Computed values

compound; symmetry; system; functional; remark; result; experiment
monoclinic HgZn2Se3; No. 9; conduction electrons; r²SCAN + SOC; -; "thermoelectric power at 300 K and a carrier density of 1e+18 cm⁻³ -185 μV/K; thermoelectric power at 300 K and a carrier density of 1e+19 cm⁻³ -60 μV/K"; -
monoclinic Rb3AlO3; No. 12; -; r²SCAN; -; "centre of the most intense infrared absorption band 727 cm⁻¹; integrated intensity of the strongest infrared absorption band 589 km/mol; total infrared intensity 2685 km/mol; ωLO,max 784 cm⁻¹"; -
triclinic copper(II) metavanadate (CuV2O6); No. 2; -; PBEsol+U; -; ωLO,max 1001 cm⁻¹; -
antifluorite disodium oxide; -; 300 K; r²SCAN; -; "frequency at which the normalised accumulated lattice thermal conductivity reaches 50% 121 cm⁻¹; frequency at which the normalised accumulated lattice thermal conductivity reaches 90% 229 cm⁻¹"; -
Zr2Ni2AlSb; I-42d; -; r²SCAN + SOC; The undoped crystal's own electrons and holes change the coefficient by 10 μV/K or more up to 10¹⁹ per cm³ at 600 K and up to 10²⁰ at 900 K, and the second set's often at heavier doping and lower temperature too. Those values, of which some even have their sign reversed, hang on the gap, and on giving electrons and holes the same relaxation time. HSE06 gives these bands a gap of 0.71 eV; "thermopower S (undoped, a direction, 600 K) -296 μV/K; thermopower S (undoped, a direction, 900 K) -273 μV/K; Seebeck tensor component Scc at 600 K without doping -607 μV/K; Seebeck tensor component Scc at 900 K without doping -420 μV/K"; -
tetragonal ScPt5Si; No. 123; -; PBEsol + SOC; -; energy of the highest-frequency phonon mode 47 meV; -
hexagonal dilithium peroxide; -; -; r²SCAN; -; "temperature coefficient of the conduction band edge at 300 K (fixed lattice) -0.62 meV/K; zero-point renormalization of the conduction band minimum at fixed lattice parameters -645 meV; fixed-lattice ΔE_CBM(300 K) -714 meV"; -
ZrTi3N4; Cmmm; -; r²SCAN; -; "relative change in cell parameter a (%) for a relative volume change of 1% 0.33; percent change in lattice parameter b per 1% change in volume 0.32; percent change in lattice parameter c per 1% change in volume 0.35"; -
rock-salt sodium hydride; -; -; r²SCAN; -; cell volume per atom 13.8 Å3/atom; volume 14.53 Å³/atom (diffraction)
tetragonal Cu2CdSiSe4; No. 121; conduction electrons; r²SCAN + SOC; The undoped crystal's own electrons and holes change the coefficient by 10 μV/K or more up to 10¹⁸ per cm³ at 900 K, and the second set's often at heavier doping and lower temperature too. Those values hang on the gap, and on giving electrons and holes the same relaxation time. r2SCAN usually makes a gap too narrow. HSE06 gives these bands a gap of 1.45 eV; "thermoelectric power at 300 K and a carrier density of 1e+18 cm⁻³ -219 μV/K; thermoelectric power at 300 K and a carrier density of 1e+19 cm⁻³ -77 μV/K; thermoelectric power at 300 K and a carrier density of 1e+20 cm⁻³ -24 μV/K"; -
monoclinic Ti2O(PO4)2; No. 12; -; r²SCAN; -; constant-volume specific heat capacity at 298 K 0.693 kJ/(kg K); -
orthorhombic zirconium molybdenum phosphate (Zr2MoO4(PO4)2); No. 60; -; r²SCAN; -; "relative change in cell parameter a (%) for a relative volume change of 1% 0.60; percent change in lattice parameter b per 1% change in volume 0.24; percent change in lattice parameter c per 1% change in volume 0.16"; -